Relaxed structures from a DFT study of vanadium (V, which isn't a vacancy) on Pb's site in Pb2ZrTiO6 (R3m)

They can include metastable forms and reference structures, such as a clean host or a free molecule. Learned potentials proposed many of the starting structures, and made any amorphous part.

A periodic cell (O36Pb11Ti6VZr6, charge +3), relaxed in r2SCAN with forces of up to 0.29 eV/Å left:
60
Lattice="5.7339 -6.621 -4.7477 -2.867 8.2762 -4.7477 5.7339 6.621 4.7477" pbc="T T T"
Ti 2.752 1.569 -6.134
O 4.312 0.926 -5.366
O 2.934 3.333 -5.439
O 5.751 -1.59 -5.28
O 1.563 5.912 -5.304
O 4.432 5.93 -5.097
O 7.344 6.11 -5.141
Pb 3.027 -1.679 -4.835
Pb 5.79 3.255 -4.813
Pb 2.794 8.097 -4.827
V 7.719 7.821 -4.412
Zr 5.832 0.01 -3.855
Zr 2.881 4.88 -3.933
Zr 8.67 4.96 -3.829
O 8.611 6.89 -2.966
O 7.403 9.048 -2.995
O 4.218 -0.798 -2.892
O 1.334 4.118 -2.853
O 3.08 -3.235 -2.767
O 5.608 1.773 -2.815
O 4.381 4.135 -2.8
O 7.111 4.098 -2.816
O 2.885 6.649 -2.796
O 1.444 8.969 -2.795
O 7.272 -0.872 -2.717
O 4.25 9.044 -2.745
Pb 5.539 -3.296 -2.579
Pb 3.125 1.578 -2.514
Pb 0.177 6.529 -2.451
Pb 8.863 1.781 -2.423
Pb 5.402 6.533 -2.441
Ti 8.523 -1.759 -1.601
Ti 5.853 3.392 -1.502
Ti 2.847 8.385 -1.481
Ti 2.854 -1.603 -1.44
Ti 0.1 3.279 -1.39
O 0.282 0.141 -0.571
O 3.055 0.052 -0.535
O 7.193 2.539 -0.472
O 10.02 2.679 -0.466
O 5.691 5.008 -0.543
O 4.237 7.404 -0.472
O 1.446 7.472 -0.495
O 2.792 9.971 -0.477
O 4.457 12.296 -0.489
O 8.953 0.042 -0.414
O 4.354 2.576 -0.45
O 7.189 7.491 -0.397
O 1.471 2.622 -0.348
Pb 3.01 5.167 -0.216
Pb 5.705 9.973 0.007
Zr 3.043 1.777 0.731
Zr 8.506 1.722 0.909
Zr 5.777 6.63 0.994
O 4.249 5.606 1.858
O 7.253 5.58 1.918
O 5.621 8.414 1.948
O 4.365 10.73 1.965
O 2.914 3.238 2.207
Pb 5.793 3.546 2.297

A periodic cell (O78Pb25Ti13VZr13, charge +1, atomic moments summing to 1.8 μB), relaxed in r2SCAN:
130
Lattice="11.4679 -3.3105 4.7477 8.6009 1.6552 -9.4954 2.867 8.2762 9.4954" pbc="T T T"
O 10.104 2.329 -7.579
Ti 8.667 1.636 -6.208
O 7.154 0.867 -5.408
O 8.543 3.351 -5.409
O 12.93 0.855 -5.303
O 10.017 0.879 -5.184
O 15.797 0.883 -5.237
Pb 11.549 3.316 -4.766
Zr 17.412 -0.082 -3.908
Zr 8.615 4.942 -3.871
Zr 11.508 0.001 -3.842
O 19.082 -1.075 -3.304
O 13.097 -0.818 -2.875
O 5.883 1.765 -2.902
O 10.14 4.064 -2.883
O 12.824 4.14 -2.9
O 15.877 -0.907 -2.838
O 17.441 1.694 -2.85
O 11.592 1.764 -2.835
O 7.092 4.136 -2.848
Pb 8.497 1.639 -2.455
Pb 14.352 1.621 -2.454
Pb 11.372 6.62 -2.449
Ti 14.358 -1.651 -1.49
Ti 5.728 3.325 -1.499
Ti 11.492 3.298 -1.509
Ti 17.228 3.288 -1.509
O 8.602 0.022 -0.561
O 14.378 0.018 -0.568
O 4.339 2.361 -0.591
O 7.194 2.491 -0.563
O 12.986 2.553 -0.569
O 18.738 2.618 -0.562
O 11.526 5.032 -0.602
O 17.149 5.005 -0.613
O 2.435 0.075 -0.486
O 10.109 2.504 -0.539
O 15.859 2.455 -0.543
O 9.968 7.449 -0.497
O 12.684 7.807 -0.47
Pb 5.822 0.012 -0.025
Pb 11.454 0.04 -0.029
Pb 17.188 -0.042 -0.027
Pb 14.373 4.866 -0.025
Pb 8.569 5.042 -0.021
V 12.106 9.59 0.465
Zr 14.368 1.636 0.889
Zr 2.957 1.717 0.885
Zr 8.628 1.717 0.88
Zr 11.488 6.566 0.881
O 4.436 0.73 1.84
O 10.152 0.803 1.833
O 18.687 5.633 1.814
O 11.565 -1.521 1.9
O 15.856 0.71 1.896
O 7.147 0.769 1.909
O 12.817 0.851 1.901
O 2.97 3.424 1.938
O 8.648 3.438 1.92
O 14.428 3.402 1.873
O 20.191 3.39 1.879
O 7.237 5.736 1.894
O 13.006 5.68 1.86
O 9.936 5.824 1.91
O 15.713 5.761 1.906
O 11.699 8.34 1.925
Pb 14.195 -1.691 2.321
Pb 8.567 -1.577 2.3
Pb 11.477 3.274 2.309
Pb 17.219 3.387 2.301
Pb 8.585 8.263 2.319
Pb 14.534 8.252 2.316
Pb 5.791 3.403 2.353
Ti 5.787 0.042 3.285
Ti 11.497 0.015 3.264
Ti 8.63 4.989 3.29
Ti 14.361 4.989 3.254
Ti 20.107 4.983 3.259
O 9.98 -0.739 4.095
O 19.927 6.656 4.11
O 17.164 1.617 4.226
O 5.709 1.706 4.178
O 11.395 1.706 4.179
O 12.956 4.102 4.192
O 15.782 4.133 4.184
O 18.634 4.102 4.159
O 7.205 4.16 4.233
O 10.083 4.227 4.198
O 4.388 4.258 4.215
O 8.599 6.648 4.228
O 14.338 6.633 4.195
O 12.912 -0.679 4.263
Pb 8.658 1.579 4.704
Pb 14.366 1.735 4.706
Pb 5.605 6.641 4.684
Pb 11.476 6.662 4.719
Pb 17.358 6.702 4.713
Zr 11.508 3.333 5.615
Zr 17.208 3.349 5.621
Zr 5.78 3.342 5.677
Zr 8.548 8.26 5.665
O 4.41 7.438 6.546
O 7.246 2.335 6.625
O 12.975 2.405 6.647
O 15.675 2.511 6.638
O 9.923 2.553 6.62
O 11.431 5.091 6.634
O 17.255 5.086 6.649
O 10.186 7.48 6.593
O 12.888 7.377 6.673
O 5.707 5.088 6.775
O 7.064 7.544 6.829
Pb 11.514 0.068 7.047
Pb 8.786 4.856 7.015
Pb 14.38 4.984 7.077
Ti 14.365 1.67 8.016
Ti 5.724 6.627 8.003
Ti 11.498 6.649 8.003
O 14.366 3.355 8.935
O 10.002 5.829 8.897
O 15.784 5.811 8.908
O 12.979 0.824 8.957
O 12.905 5.83 8.96
O 18.639 5.807 8.985
O 7.029 5.931 9.1
Pb 11.456 3.25 9.466
Zr 8.613 4.972 10.358
Zr 14.294 4.992 10.406
O 12.813 4.108 11.417
O 8.686 6.686 11.438

A periodic cell (O36Pb11Ti6VZr6, atomic moments summing to 2.6 μB), relaxed in r2SCAN with forces of up to 0.27 eV/Å left:
60
Lattice="5.7339 -6.621 -4.7477 -2.867 8.2762 -4.7477 5.7339 6.621 4.7477" pbc="T T T"
O 3.014 0.016 -7.504
O 4.353 2.398 -7.534
Ti 2.863 1.661 -6.246
O 2.84 3.376 -5.377
O 4.164 5.899 -5.357
O 5.712 -1.602 -5.332
O 4.258 0.905 -5.195
O 6.96 5.723 -5.159
O 1.221 5.856 -5.118
Pb 5.711 3.306 -4.825
V -2.183 7.903 -4.32
Zr 5.628 0.006 -3.859
Zr 2.84 4.975 -3.92
Zr 8.579 4.958 -3.941
O 7.516 8.904 -3.139
O 7.21 -0.894 -2.946
O 4.449 4.122 -2.942
O 4.37 9.019 -2.892
O 1.619 9.126 -2.864
O 5.821 1.733 -2.801
O 7.195 4.012 -2.82
O 1.432 4.066 -2.8
O 2.931 6.713 -2.827
O 4.234 -0.88 -2.701
Pb 5.958 -3.254 -2.549
Pb 2.657 1.681 -2.46
Pb 8.417 1.677 -2.514
Pb -0.003 6.46 -2.478
Pb 5.654 6.628 -2.46
Ti 2.873 -1.652 -1.541
Ti 8.678 -1.657 -1.516
Ti -0.017 3.293 -1.507
Ti 5.703 3.303 -1.519
Ti 2.843 8.248 -1.514
O 8.456 0.049 -0.634
O 2.553 0.082 -0.572
O 4.273 2.544 -0.563
O 9.938 2.623 -0.62
O 5.78 5.004 -0.61
O 7.129 7.542 -0.595
O 3.025 9.97 -0.613
O 4.074 12.701 -0.572
O 1.399 2.606 -0.483
O 7.13 2.551 -0.473
O 4.298 7.449 -0.526
O 1.461 7.508 -0.521
Pb 8.435 4.86 -0.181
Pb 5.964 -0.01 -0.092
Pb 2.729 4.965 -0.078
Pb 5.72 9.864 -0.082
Zr 8.821 1.572 0.828
Zr 2.948 1.651 0.87
Zr 5.683 6.588 0.892
O 7.283 5.719 1.751
O 4.489 10.783 1.786
O 2.728 3.384 1.938
O 4.217 5.679 1.931
O 5.815 8.358 1.913
O 8.534 3.318 1.999
Pb 6.019 3.144 2.143

A periodic cell (O36Pb11Ti6VZr6, atomic moments summing to 2.6 μB), relaxed in r2SCAN with forces of up to 0.20 eV/Å left:
60
Lattice="5.7339 -6.621 -4.7477 -2.867 8.2762 -4.7477 5.7339 6.621 4.7477" pbc="T T T"
O 3.01 0.012 -7.475
O 4.323 2.495 -7.494
Ti 2.865 1.601 -6.243
O 2.767 3.377 -5.385
O 4.142 5.895 -5.378
O 5.708 -1.602 -5.306
O 4.229 0.986 -5.097
O 6.941 5.705 -5.138
O 1.226 5.903 -5.051
Pb 5.742 3.178 -4.883
V -2.164 7.915 -4.269
Zr 8.582 4.939 -3.983
Zr 5.612 -0.079 -3.899
Zr 2.864 4.9 -3.944
O 7.52 8.898 -3.175
O 7.262 -0.806 -2.954
O 4.486 4.112 -2.955
O -1.214 4.196 -2.966
O 5.889 1.738 -2.817
O 7.243 4.065 -2.752
O 2.99 6.714 -2.835
O 4.385 9.089 -2.841
O 1.63 9.152 -2.845
Pb 8.389 1.445 -2.654
O 1.448 4.185 -2.707
Pb 5.958 -3.464 -2.607
O 4.262 -0.782 -2.589
Pb 2.675 1.382 -2.569
Pb 0.064 6.267 -2.636
Pb 5.672 6.541 -2.509
Ti 2.867 -1.753 -1.572
Ti 5.699 3.254 -1.561
Ti 8.684 -1.717 -1.543
Ti -0.006 3.217 -1.548
Ti 2.85 8.199 -1.535
O 8.417 0.026 -0.632
O 9.952 2.635 -0.61
O 5.773 5.009 -0.62
O 7.108 7.555 -0.606
O 3.013 9.96 -0.596
O 2.525 0.117 -0.542
O 4.302 2.554 -0.542
O 1.474 7.533 -0.509
O 4.318 7.498 -0.486
O 4.106 12.731 -0.533
O 1.376 2.645 -0.423
O 7.131 2.611 -0.403
Pb 8.387 4.73 -0.419
Pb 5.934 -0.183 -0.204
Pb 2.633 4.834 -0.185
Pb 5.651 9.722 -0.192
Zr 8.804 1.53 0.768
Zr 2.966 1.628 0.834
Zr 5.68 6.509 0.879
O 7.348 5.787 1.744
O 2.744 3.402 1.913
O 5.852 8.358 1.902
Pb 6.003 2.968 2.025
O 4.244 5.712 1.994
O 8.606 3.311 2.052

A periodic cell (O78Pb25Ti13VZr13, charge +2, atomic moments summing to 0.9 μB), relaxed in r2SCAN:
130
Lattice="11.4679 -3.3105 4.7477 8.6009 1.6552 -9.4954 2.867 8.2762 9.4954" pbc="T T T"
O 9.972 2.529 -7.393
Ti 8.586 1.644 -6.255
O 12.91 0.743 -5.351
O 7.136 0.767 -5.343
O 9.977 0.773 -5.318
O 8.417 3.275 -5.288
Pb 11.435 3.351 -4.826
Zr 11.437 -0.008 -3.871
Zr 8.587 4.984 -3.871
Zr 16.959 -0.059 -3.794
O 18.691 -0.894 -3.014
O 17.451 1.724 -3.017
O 6.996 4.162 -2.887
O 12.717 4.193 -2.887
O 12.877 -0.977 -2.832
O 5.762 1.728 -2.824
O 11.535 1.733 -2.845
O 9.996 3.946 -2.846
O 15.579 -0.763 -2.675
Pb 14.249 1.752 -2.477
Pb 11.684 6.588 -2.521
Pb 8.663 1.708 -2.4
Ti 5.771 3.292 -1.472
Ti 11.449 3.323 -1.493
Ti 17.228 3.334 -1.526
Ti 14.287 -1.704 -1.441
O 3.006 -0.026 -0.555
O 15.847 2.273 -0.623
O 18.663 2.488 -0.6
O 7.25 2.566 -0.551
O 12.976 2.611 -0.614
O 11.334 4.99 -0.575
O 13.024 7.28 -0.574
O 8.562 -0.046 -0.488
O 4.399 2.431 -0.509
O 10.098 2.403 -0.502
O 17.082 4.874 -0.482
O 10.111 7.72 -0.498
O 14.074 -0.063 -0.448
Pb 11.586 -0.15 -0.294
Pb 17.268 0.002 -0.051
Pb 5.639 0.074 -0.067
Pb 14.387 5.073 -0.111
Pb 8.603 4.875 -0.025
Zr 2.671 1.574 0.826
Zr 14.407 1.715 0.802
Zr 11.485 6.65 0.827
Zr 17.187 6.598 0.851
Zr 8.65 1.567 0.954
O 11.413 8.493 1.729
O 11.631 -1.389 1.781
O 4.327 0.747 1.858
O 15.745 0.696 1.918
O 6.999 0.885 1.879
O 12.696 1.127 1.855
O 2.996 3.362 1.856
O 8.721 3.401 1.882
O 14.54 3.439 1.862
O 7.262 5.729 1.912
O 12.918 5.675 1.908
O 9.968 5.805 1.869
O 15.621 5.887 1.898
O 20.117 3.412 1.954
O 18.674 5.816 2.023
Pb 8.401 -1.785 2.149
O 9.911 0.587 2.198
Pb 5.495 3.116 2.196
Pb 11.426 3.553 2.239
Pb 14.509 -1.621 2.281
Pb 17.122 3.257 2.309
Pb 8.462 8.042 2.35
Pb 14.353 8.319 2.303
Ti 11.679 0.195 3.002
Ti 5.719 -0.019 3.221
Ti 14.31 4.949 3.229
Ti 19.996 4.896 3.162
Ti 8.563 4.89 3.26
O 11.621 -2.993 3.993
O 7.267 -0.776 4.145
O 13.047 -0.608 4.108
O 5.617 1.604 4.187
O 17.151 1.676 4.193
O 12.941 4.039 4.161
O 4.301 4.136 4.197
O 18.697 4.147 4.248
O 10.092 4.196 4.178
O 15.855 4.257 4.198
O 8.544 6.586 4.193
O 14.318 6.587 4.207
O 11.301 1.528 4.306
O 7.25 4.044 4.25
O 20.24 6.69 4.254
Pb 8.646 1.665 4.64
Pb 14.337 1.557 4.727
Pb 16.955 6.446 4.664
Pb 5.751 6.593 4.72
Pb 11.457 6.579 4.74
V 22.032 6.207 4.977
Zr 5.76 3.271 5.595
Zr 11.473 3.256 5.616
Zr 8.632 8.276 5.624
Zr 17.181 3.26 5.658
O 5.765 4.998 6.625
O 11.572 5.024 6.634
O 4.411 7.278 6.613
O 7.1 7.357 6.615
O 7.141 2.235 6.664
O 12.931 2.331 6.672
O 15.646 2.492 6.689
O 9.857 2.563 6.652
O 17.251 5.049 6.657
O 10.067 7.269 6.654
O 12.768 7.462 6.674
Pb 11.38 -0.072 7.028
Pb 8.663 5.059 7.011
Pb 14.316 4.885 7.11
Ti 14.323 1.627 8.021
Ti 5.759 6.639 7.999
Ti 11.496 6.62 8.019
O 7.227 5.784 8.907
O 12.944 0.698 8.971
O 14.211 3.267 8.999
O 10.122 5.65 8.954
O 15.712 5.71 8.959
O 12.934 5.814 8.972
O 18.564 5.769 9.004
Pb 11.642 3.396 9.341
Zr 14.369 5.008 10.548
O 12.711 4.181 11.3
O 8.708 6.731 11.343

A periodic cell (O36Pb11Ti6VZr6, charge +2, atomic moments summing to 0.9 μB), relaxed in r2SCAN with forces of up to 0.18 eV/Å left:
60
Lattice="5.7339 -6.621 -4.7477 -2.867 8.2762 -4.7477 5.7339 6.621 4.7477" pbc="T T T"
O 4.314 2.611 -7.334
Ti 2.918 1.664 -6.358
O 4.222 5.708 -5.385
O 5.707 -1.594 -5.287
O 4.136 0.788 -5.296
O 2.596 3.315 -5.349
O 1.425 5.918 -5.232
O 7.095 5.962 -5.191
Pb 3.088 -1.574 -4.869
Pb 5.829 3.206 -4.85
V 7.626 7.8 -4.768
Zr 5.894 -0.03 -3.873
Zr 2.822 4.925 -3.928
Zr 8.628 5.013 -3.931
O 7.362 9.088 -3.214
O 8.532 6.923 -3.146
O 1.74 -0.81 -2.973
O 0.076 1.955 -2.984
O 7.51 -0.723 -2.855
O 5.683 1.793 -2.909
O 2.885 6.764 -2.859
O 1.601 9.212 -2.936
O 3.047 -3.222 -2.825
O 4.36 -0.789 -2.821
O 7.142 4.111 -2.776
O 4.366 4.201 -2.811
O 1.333 4.286 -2.752
Pb 5.523 -3.495 -2.63
Pb 3.15 1.498 -2.566
O 4.316 9.134 -2.643
Pb 8.605 1.959 -2.511
Pb 0.069 6.471 -2.517
Pb 5.528 6.573 -2.376
Ti 8.383 -1.782 -1.536
Ti 2.811 -1.673 -1.513
Ti 0.016 3.264 -1.522
Ti 5.724 3.388 -1.482
Ti 2.883 8.252 -1.488
O 4.266 2.565 -0.585
O 9.968 2.595 -0.626
O 7.062 7.468 -0.624
O 1.322 7.572 -0.626
O 4.346 12.381 -0.589
O 2.971 0.056 -0.549
O 7.105 2.467 -0.538
O 2.707 9.973 -0.528
O 8.646 -0.124 -0.388
O 1.418 2.648 -0.43
Pb 2.886 4.722 -0.365
O 5.596 4.987 -0.4
O 4.186 7.432 -0.395
Pb 5.753 9.946 -0.186
Pb 5.491 -0.085 -0.133
Zr 2.765 1.598 0.834
Zr 8.491 1.692 0.834
Zr 5.929 6.73 0.921
O 3.126 3.537 1.864
O 4.341 10.822 1.917
Pb 5.6 3.085 2.175
O 5.299 6.435 3.154

A periodic cell (O36Pb11Ti6VZr6, charge +3), relaxed in HSE06 with forces of up to 0.11 eV/Å left:
60
Lattice="5.7339 -6.621 -4.7477 -2.867 8.2762 -4.7477 5.7339 6.621 4.7477" pbc="T T T"
O 4.273 2.477 -7.374
Ti 2.894 1.72 -6.221
O 1.483 5.851 -5.369
O 4.139 0.795 -5.254
O 2.643 3.299 -5.283
O 4.424 5.831 -5.229
O 7.281 6.127 -5.221
O 5.556 -1.792 -5.137
Pb 0.123 3.278 -4.946
Pb 2.964 -1.574 -4.82
Pb 5.827 3.306 -4.826
V 7.662 7.808 -4.442
Zr 2.931 5.11 -3.955
Zr 5.731 -0.027 -3.894
Zr 8.677 4.893 -3.822
O 7.21 9.019 -3.086
O 3.13 -3.295 -3.024
O 8.447 6.826 -3.027
O 5.678 1.796 -2.885
O 1.255 4.293 -2.918
O 1.367 9.025 -2.896
O 4.214 -0.82 -2.815
Pb 8.796 1.496 -2.76
O 4.196 4.074 -2.778
O 6.948 4.27 -2.843
O 2.809 6.76 -2.804
O 7.243 -0.765 -2.731
O 4.105 9.209 -2.656
Pb 5.455 -3.215 -2.576
Pb 0.027 6.967 -2.569
Pb 3.108 1.846 -2.508
Pb 5.703 6.42 -2.327
Ti 0.231 3.519 -1.692
Ti 8.478 -1.68 -1.649
Ti 5.805 3.273 -1.512
Ti 2.808 8.283 -1.486
Ti 2.797 -1.582 -1.444
O 7.227 2.54 -0.582
O 1.515 2.675 -0.614
O 1.296 7.501 -0.562
O 7.046 7.47 -0.591
O 8.892 0.078 -0.492
O 0.188 0.184 -0.543
O 4.365 2.428 -0.544
O 5.587 4.976 -0.522
O 2.602 9.966 -0.45
O 4.426 12.224 -0.537
O 2.965 -0.051 -0.447
O 4.108 7.517 -0.419
Pb 3.13 5.009 -0.2
Pb 5.381 0.095 -0.128
Zr 8.308 1.597 0.905
Zr 2.649 1.715 0.858
Zr 5.847 6.681 0.995
O 4.192 5.847 1.817
O 7.247 5.6 1.913
O 5.645 8.479 1.912
O 2.983 3.451 1.967
O 4.189 10.629 2.162
Pb 5.656 3.448 2.356

A periodic cell (O36Pb11Ti6VZr6, charge +2, net moment 1 μB), relaxed in HSE06 with forces of up to 0.11 eV/Å left:
60
Lattice="5.7339 -6.621 -4.7477 -2.867 8.2762 -4.7477 5.7339 6.621 4.7477" pbc="T T T"
O 3.043 0.139 -7.558
O 4.256 2.358 -7.566
Ti 3.015 1.578 -6.072
O 2.809 3.34 -5.403
O 5.738 -1.568 -5.314
O 4.115 5.884 -5.347
O 6.911 5.7 -5.139
O 1.197 5.879 -5.056
O 4.242 0.932 -5.012
Pb 5.852 3.363 -4.798
O 7.772 8.742 -4.252
V -2.221 7.946 -4.236
Zr 8.63 4.946 -3.963
Zr 2.873 4.87 -3.934
Zr 5.634 -0.077 -3.821
O 7.201 -0.988 -2.962
O -1.21 4.238 -2.976
O 4.487 4.081 -2.921
O 4.476 9.081 -2.873
O 7.235 4.049 -2.8
O 2.98 6.677 -2.795
O 1.639 9.124 -2.81
Pb 8.389 1.543 -2.713
O 5.946 1.692 -2.722
O 1.439 4.182 -2.723
Pb 6.003 -3.305 -2.57
O 4.254 -0.824 -2.56
Pb 0.136 6.245 -2.626
Pb 2.551 1.415 -2.446
Pb 5.642 6.521 -2.445
Ti 2.881 -1.782 -1.587
Ti 8.694 -1.711 -1.544
Ti 5.657 3.239 -1.528
Ti -0.03 3.266 -1.5
Ti 2.852 8.168 -1.509
O 8.285 0.042 -0.73
O 7.158 7.552 -0.681
O 9.898 2.778 -0.63
O 5.779 4.983 -0.603
O 3.039 9.982 -0.583
O 4.311 2.515 -0.504
O 4.361 7.508 -0.508
O 4.038 12.866 -0.454
O 2.379 0.14 -0.439
O 7.169 2.617 -0.381
O 1.364 2.684 -0.424
O 1.555 7.528 -0.435
Pb 8.376 4.79 -0.326
Pb 5.888 -0.238 -0.187
Pb 2.615 4.834 -0.202
Pb 5.673 9.697 -0.157
Zr 8.692 1.549 0.582
Zr 2.994 1.629 0.9
Zr 5.647 6.503 0.913
O 7.317 5.797 1.766
O 5.838 8.361 1.907
O 2.708 3.31 2.009
O 4.205 5.672 1.979
Pb 6.008 2.963 2.09
O 8.555 3.337 2.069

A periodic cell (O36Pb11Ti6VZr6, charge +1, net moment 2 μB), relaxed in HSE06 with forces of up to 0.13 eV/Å left:
60
Lattice="5.7339 -6.621 -4.7477 -2.867 8.2762 -4.7477 5.7339 6.621 4.7477" pbc="T T T"
O 3.099 0.061 -7.598
O 4.385 2.31 -7.612
Ti 2.892 1.645 -6.22
O 2.855 3.348 -5.419
O 5.714 -1.615 -5.322
O 4.187 5.896 -5.345
O 4.265 0.891 -5.225
O 6.997 5.796 -5.173
O 1.213 5.867 -5.148
Pb 5.715 3.333 -4.761
V -2.216 7.948 -4.292
Zr 8.602 4.932 -3.925
Zr 2.85 4.967 -3.915
Zr 5.609 0.014 -3.841
O 7.616 8.865 -3.311
O 7.171 -0.903 -2.949
O 4.418 4.114 -2.947
O 4.408 9.008 -2.911
O 1.645 9.115 -2.872
O 5.82 1.755 -2.836
O 1.42 4.055 -2.83
O 7.161 4.06 -2.836
O 2.93 6.7 -2.838
O 4.181 -0.838 -2.701
Pb 5.991 -3.221 -2.524
Pb 8.441 1.668 -2.472
Pb 5.635 6.581 -2.456
Pb 2.617 1.695 -2.422
Pb 0.02 6.473 -2.449
Ti 8.692 -1.655 -1.492
Ti 2.885 -1.644 -1.518
Ti -0.032 3.306 -1.476
Ti 5.703 3.289 -1.494
Ti 2.847 8.243 -1.498
O 7.165 7.508 -0.654
O 8.466 0.056 -0.649
O 4.267 2.498 -0.587
O 9.934 2.629 -0.619
O 5.745 4.974 -0.606
O 3.027 9.987 -0.622
O 2.462 0.061 -0.51
O 1.354 2.566 -0.498
O 7.126 2.553 -0.495
O 1.488 7.504 -0.535
O 4.301 7.451 -0.547
O 4.048 12.799 -0.508
Pb 5.989 -0.018 -0.05
Pb 8.424 4.875 -0.117
Pb 2.722 4.998 -0.048
Pb 5.717 9.845 -0.021
Zr 8.841 1.566 0.826
Zr 2.999 1.663 0.883
Zr 5.656 6.575 0.888
O 7.233 5.704 1.756
O 4.471 10.769 1.785
O 2.718 3.366 1.939
O 4.177 5.695 1.903
O 5.792 8.347 1.891
O 8.51 3.326 1.999
Pb 6.028 3.177 2.18

A periodic cell (O36Pb11Ti6VZr6, net moment 3 μB), relaxed in HSE06 with forces of up to 0.11 eV/Å left:
60
Lattice="5.7339 -6.621 -4.7477 -2.867 8.2762 -4.7477 5.7339 6.621 4.7477" pbc="T T T"
O 3.933 2.483 -7.736
Ti 2.858 1.687 -6.206
O 4.232 0.795 -5.357
O 7.115 5.627 -5.394
O 1.455 5.819 -5.353
O 5.698 -1.726 -5.272
O 4.341 5.765 -5.268
O 2.768 3.253 -5.216
Pb 2.956 -1.509 -4.776
Pb 0.081 3.342 -4.791
Pb 5.829 3.398 -4.792
V 8.045 8.551 -4.305
Zr 5.826 0.031 -3.864
Zr 2.904 4.984 -3.882
Zr 8.606 5.057 -3.926
O 8.344 6.838 -3.035
O 4.256 -0.836 -2.906
O 5.713 1.771 -2.899
O 1.229 4.219 -2.906
O 7.001 4.181 -2.9
O 2.724 6.736 -2.881
O 1.38 9.095 -2.852
O 7.236 -0.899 -2.772
O 4.277 4.054 -2.777
O 4.1 9.104 -2.85
O 7.009 9.088 -2.668
Pb 5.616 -3.123 -2.451
Pb 3.079 1.685 -2.473
Pb 8.767 1.894 -2.486
Pb 5.855 6.675 -2.45
Pb 0.172 6.519 -2.437
Ti 2.757 -1.665 -1.499
Ti 0.054 3.262 -1.469
Ti 5.752 3.349 -1.488
Ti 2.91 8.266 -1.462
Ti 8.611 -1.585 -1.446
O 1.547 2.563 -0.666
O 2.952 -0.021 -0.559
O 4.392 2.422 -0.553
O 7.25 2.512 -0.629
O 1.42 7.383 -0.584
O 10.239 2.232 -0.455
O 5.692 4.918 -0.487
O 7.171 7.355 -0.546
O 4.264 7.452 -0.54
O 2.756 9.86 -0.491
O 4.39 12.351 -0.476
O 8.862 -0.126 -0.364
Pb 5.495 0.01 -0.028
Pb 2.936 4.913 -0.006
Zr 2.673 1.567 0.843
Zr 8.462 1.723 0.907
Zr 5.756 6.607 0.93
O 2.918 3.359 1.794
O 5.701 8.41 1.843
O 8.66 3.452 1.864
O 4.226 5.724 1.911
O 7.257 5.762 1.945
O 4.169 10.649 2.018
Pb 5.372 3.166 2.184

A periodic cell (O36Pb11Ti6VZr6, charge -1), relaxed in HSE06:
60
Lattice="5.7339 -6.621 -4.7477 -2.867 8.2762 -4.7477 5.7339 6.621 4.7477" pbc="T T T"
O 4.157 2.357 -7.745
Ti 2.87 1.701 -6.278
O 4.342 0.8 -5.398
O 5.747 -1.739 -5.251
O 2.936 3.251 -5.293
O 7.02 5.704 -5.278
O 1.354 5.794 -5.262
O 4.238 5.819 -5.342
Pb 5.699 3.37 -4.757
V -1.664 7.579 -4.429
Zr 5.667 0.056 -3.911
Zr 8.577 4.937 -3.888
Zr 2.873 5.018 -3.912
O 8.642 6.762 -3.014
O 4.223 -0.918 -2.897
O 7.138 -0.909 -2.884
O 5.715 1.756 -2.871
O 1.411 4.048 -2.883
O 4.358 4.075 -2.894
O 7.069 4.086 -2.864
O 2.911 6.742 -2.865
O 4.167 9.147 -2.942
O 1.465 9.06 -2.819
O 7.106 9.004 -2.655
Pb 5.79 -3.035 -2.491
Pb 2.81 1.865 -2.453
Pb 0.13 6.497 -2.461
Pb 8.544 1.585 -2.403
Pb 5.826 6.704 -2.392
Ti 8.671 -1.677 -1.491
Ti 2.814 -1.621 -1.495
Ti -0.019 3.277 -1.463
Ti 5.732 3.332 -1.474
Ti 2.875 8.246 -1.478
O 8.457 -0.001 -0.571
O 2.783 0.096 -0.556
O 7.114 2.474 -0.578
O 10.007 2.482 -0.582
O 1.467 2.573 -0.598
O 7.255 7.347 -0.554
O 4.388 7.509 -0.608
O 2.924 9.928 -0.589
O 4.159 12.448 -0.569
O 4.297 2.53 -0.547
O 5.729 4.963 -0.542
O 1.562 7.451 -0.466
Pb 5.871 0.063 -0.048
Pb 2.759 4.944 -0.011
Pb 8.561 5 -0.004
Pb 5.745 9.91 -0.011
Zr 8.747 1.613 0.874
Zr 2.869 1.655 0.875
Zr 5.71 6.599 0.915
O 5.733 8.39 1.84
O 2.755 3.43 1.87
O 8.477 3.371 1.851
O 7.225 5.742 1.882
O 4.13 5.8 1.893
O 4.418 10.783 1.865
Pb 5.929 3.105 2.207
